{"formula": "Al3BN4", "sg": "P-43m", "xc": "GGA-PBEsol", "longitudinal speed of sound in a polycrystal [km/s]": 11.32, "transverse speed of sound in a polycrystal [km/s]": 6.617, "elastic Debye temperature [K]": 1041}
{"formula": "RuSe2", "sg": "Pa-3", "case": "at 6 GPa", "xc": "GGA-PBEsol", "longitudinal speed of sound in a polycrystal [km/s]": 6.264, "transverse speed of sound in a polycrystal [km/s]": 3.580, "elastic Debye temperature [K]": 463.3}
{"formula": "antifluorite Na2Se", "sg": "Fm-3m", "case": "+3% biaxial strain in the (001) plane", "xc": "GGA-PBEsol", "longitudinal speed of sound in a polycrystal [km/s]": 3.963, "transverse speed of sound in a polycrystal [km/s]": 2.370, "elastic Debye temperature [K]": 260.1}
{"formula": "zinc-blende GaSb", "sg": "F-43m", "case": "at 4 GPa", "xc": "PET-OMAD-S (machine-learned potential)", "longitudinal speed of sound in a polycrystal [km/s]": 4.120, "transverse speed of sound in a polycrystal [km/s]": 2.082, "elastic Debye temperature [K]": 232.8, "expt.": "GaSb (F-43m) at ambient pressure: longitudinal speed of sound 4.3 km/s, transverse speed of sound 2.52 km/s, Debye temperature 265 K (bulk value)"}
{"formula": "YGaN2", "sg": "P3m1", "case": "-2.25% biaxial strain in the (11-20) plane", "xc": "GGA-PBEsol", "longitudinal speed of sound in a polycrystal [km/s]": 5.853, "transverse speed of sound in a polycrystal [km/s]": 2.572, "elastic Debye temperature [K]": 355.8}
{"formula": "zinc-blende CdTe", "sg": "F-43m", "case": "-2% biaxial strain in the (001) plane", "xc": "GGA-PBEsol", "longitudinal speed of sound in a polycrystal [km/s]": 3.247, "transverse speed of sound in a polycrystal [km/s]": 1.522, "elastic Debye temperature [K]": 157.9, "expt.": "unstrained CdTe (F-43m): longitudinal speed of sound 3.08 km/s, Debye temperature 162.7 K (single crystal, from elastic constants); unstrained CdTe (zincblende, F-43m): transverse speed of sound 1.7 km/s (300 K)"}
{"formula": "zinc-blende BP", "sg": "F-43m", "case": "-1% uniaxial strain along [111]", "xc": "GGA-PBEsol", "longitudinal speed of sound in a polycrystal [km/s]": 11.42, "transverse speed of sound in a polycrystal [km/s]": 7.394, "elastic Debye temperature [K]": 1072, "expt.": "unstrained BP (F-43m): Debye temperature 985 K"}
{"formula": "NaCl-type BaSe", "xc": "GGA-PBEsol", "longitudinal speed of sound in a polycrystal [km/s]": 3.719, "transverse speed of sound in a polycrystal [km/s]": 2.111, "elastic Debye temperature [K]": 213.3}
{"formula": "rock-salt TaC", "case": "at 8 GPa", "xc": "PET-OMAD-S (machine-learned potential)", "longitudinal speed of sound in a polycrystal [km/s]": 6.091, "transverse speed of sound in a polycrystal [km/s]": 3.307, "elastic Debye temperature [K]": 499.0, "expt.": "TaC (Fm-3m) at ambient pressure: Debye temperature 616 K (calorimetric, per gram-atom basis, average or preferred value, low-temperature heat capacity)"}
{"formula": "zinc-blende ZnO", "case": "at 6 GPa", "xc": "PET-OMAD-S (machine-learned potential)", "longitudinal speed of sound in a polycrystal [km/s]": 5.981, "transverse speed of sound in a polycrystal [km/s]": 2.357, "elastic Debye temperature [K]": 353.8, "expt.": "ZnO (P63mc) at ambient pressure: longitudinal speed of sound 6.4 km/s (300 K), transverse speed of sound 3 km/s, Debye temperature 416 K"}
{"formula": "In4SbN3", "sg": "P-43m", "xc": "GGA-PBEsol", "longitudinal speed of sound in a polycrystal [km/s]": 4.338, "transverse speed of sound in a polycrystal [km/s]": 1.898, "elastic Debye temperature [K]": 237.4}
{"formula": "Li2AlGaTe4", "sg": "I-4", "xc": "GGA-PBEsol", "longitudinal speed of sound in a polycrystal [km/s]": 3.247, "transverse speed of sound in a polycrystal [km/s]": 1.679, "elastic Debye temperature [K]": 181.2}
{"formula": "Ti4C3N", "sg": "Pm-3m", "xc": "GGA-PBEsol", "longitudinal speed of sound in a polycrystal [km/s]": 10.36, "transverse speed of sound in a polycrystal [km/s]": 6.342, "elastic Debye temperature [K]": 976.2}
{"formula": "ZrRu3", "sg": "Pm-3m", "xc": "PET-OMat-S (machine-learned potential)", "longitudinal speed of sound in a polycrystal [km/s]": 5.486, "transverse speed of sound in a polycrystal [km/s]": 2.752, "elastic Debye temperature [K]": 368.2}
{"formula": "RuWMo2", "sg": "Fm-3m", "xc": "PET-OMAD-S (machine-learned potential)", "longitudinal speed of sound in a polycrystal [km/s]": 5.420, "transverse speed of sound in a polycrystal [km/s]": 2.475, "elastic Debye temperature [K]": 336.4}
{"formula": "B1 ScN", "xc": "PET-OMat-S (machine-learned potential)", "longitudinal speed of sound in a polycrystal [km/s]": 9.698, "transverse speed of sound in a polycrystal [km/s]": 5.993, "elastic Debye temperature [K]": 871.1, "expt.": "Debye temperature 721 K"}
{"formula": "cubic BaSnO3", "sg": "Pm-3m", "xc": "PET-OMAD-S (machine-learned potential)", "longitudinal speed of sound in a polycrystal [km/s]": 6.149, "transverse speed of sound in a polycrystal [km/s]": 3.627, "elastic Debye temperature [K]": 495.9, "expt.": "longitudinal speed of sound 6.373 km/s (polycrystal, 95% dense, ultrasonic pulse-echo), transverse speed of sound 3814 m/s (ceramic, 95% dense, ultrasonic pulse-echo), Debye temperature 497 K (cubic, single crystal, calorimetric, undoped, flux-grown, specific heat)"}
{"formula": "rock-salt PbTe", "sg": "Fm-3m", "xc": "r²SCAN", "longitudinal speed of sound in a polycrystal [km/s]": 3.143, "transverse speed of sound in a polycrystal [km/s]": 1.823, "elastic Debye temperature [K]": 184.6, "expt.": "longitudinal speed of sound 2910 m/s (300 K, ultrasonic pulse-echo), transverse speed of sound 1600 m/s (NaCl type), Debye temperature 130 K (rock salt, 300 K)"}
{"formula": "LiH", "sg": "Fm-3m", "xc": "PET-OMAD-S (machine-learned potential)", "longitudinal speed of sound in a polycrystal [km/s]": 10.17, "transverse speed of sound in a polycrystal [km/s]": 6.666, "elastic Debye temperature [K]": 1096, "expt.": "longitudinal speed of sound 10.15 km/s (polycrystal, 298 K, 7Li isotope, Voigt average of single-crystal constants, ultrasound), transverse speed of sound 6.7 km/s (polycrystal, 298 K, 7Li isotope, shock waves), Debye temperature 1083 K (300 K, from elastic constants, from ultrasonic elastic constants)"}
{"formula": "fcc Al", "xc": "GGA-PBE", "remark": "doubtful", "longitudinal speed of sound in a polycrystal [km/s]": 6.453, "transverse speed of sound in a polycrystal [km/s]": 3.161, "elastic Debye temperature [K]": 414.8, "expt.": "longitudinal speed of sound 6.42 km/s (approximate), transverse speed of sound 3.04 km/s (polycrystal, 295 K), Debye temperature 394 K (moderate-temperature value)"}
{"formula": "CaZn3O4", "sg": "P-43m", "xc": "rigid-ion Morse (force field)", "longitudinal speed of sound in a polycrystal [km/s]": 5.630, "transverse speed of sound in a polycrystal [km/s]": 2.038, "elastic Debye temperature [K]": 292.2}
{"formula": "IrPtAg2", "sg": "P4/mmm", "xc": "GGA-PBEsol", "longitudinal speed of sound in a polycrystal [km/s]": 4.093, "transverse speed of sound in a polycrystal [km/s]": 1.761, "elastic Debye temperature [K]": 237.6}
{"formula": "IrRh", "sg": "P4/mmm", "xc": "GGA-PBEsol", "longitudinal speed of sound in a polycrystal [km/s]": 5.925, "transverse speed of sound in a polycrystal [km/s]": 3.429, "elastic Debye temperature [K]": 472.7}
{"formula": "inverse perovskite Ti3InN", "xc": "GGA-PBEsol", "longitudinal speed of sound in a polycrystal [km/s]": 5.788, "transverse speed of sound in a polycrystal [km/s]": 2.308, "elastic Debye temperature [K]": 320.7}
{"formula": "SrI2", "sg": "Fm-3m", "xc": "PET-OMAD-S (machine-learned potential)", "longitudinal speed of sound in a polycrystal [km/s]": 2.686, "transverse speed of sound in a polycrystal [km/s]": 1.324, "elastic Debye temperature [K]": 128.2}
{"formula": "rock-salt ScAs", "sg": "Fm-3m", "case": "at 15 GPa", "xc": "PET-OMAD-S (machine-learned potential)", "longitudinal speed of sound in a polycrystal [km/s]": 6.419, "transverse speed of sound in a polycrystal [km/s]": 3.375, "elastic Debye temperature [K]": 434.0}
{"formula": "AuCu2", "sg": "Fd-3m", "xc": "PET-OMAD-S (machine-learned potential)", "longitudinal speed of sound in a polycrystal [km/s]": 3.981, "transverse speed of sound in a polycrystal [km/s]": 1.765, "elastic Debye temperature [K]": 251.6}
{"formula": "CsCl-type AlIr", "xc": "GGA-PBEsol", "longitudinal speed of sound in a polycrystal [km/s]": 5.314, "transverse speed of sound in a polycrystal [km/s]": 2.727, "elastic Debye temperature [K]": 383.1}
{"formula": "Li2CuSb", "sg": "F-43m", "xc": "PET-OMat-S (machine-learned potential)", "longitudinal speed of sound in a polycrystal [km/s]": 4.190, "transverse speed of sound in a polycrystal [km/s]": 2.341, "elastic Debye temperature [K]": 308.5}
{"formula": "half-Heusler LuNiSb", "xc": "PET-OMAD-S (machine-learned potential)", "longitudinal speed of sound in a polycrystal [km/s]": 4.260, "transverse speed of sound in a polycrystal [km/s]": 2.344, "elastic Debye temperature [K]": 287.1, "expt.": "longitudinal speed of sound 4.5 km/s (polycrystal, 295 K, ultrasonic pulse measurement), transverse speed of sound 2.585 km/s (polycrystal, 295 K, ultrasonic pulse measurement)"}
{"formula": "cubic CdS", "sg": "F-43m", "case": "+1.5% biaxial strain in the (110) plane", "xc": "GGA-PBEsol", "longitudinal speed of sound in a polycrystal [km/s]": 4.124, "transverse speed of sound in a polycrystal [km/s]": 1.944, "elastic Debye temperature [K]": 222.7, "expt.": "unstrained CdS (P63mc): longitudinal speed of sound 4.5 km/s (300 K), Debye temperature 215 K (from elastic constants, low-temperature limit, T = 0); unstrained CdS (hexagonal, class 6mm, P63mc): transverse speed of sound 1800 m/s (piezoelectrically stiffened shear mode v4D)"}
{"formula": "Hf4CN3", "sg": "Pm-3m", "xc": "PET-OMAD-S (machine-learned potential)", "longitudinal speed of sound in a polycrystal [km/s]": 5.945, "transverse speed of sound in a polycrystal [km/s]": 3.514, "elastic Debye temperature [K]": 512.4}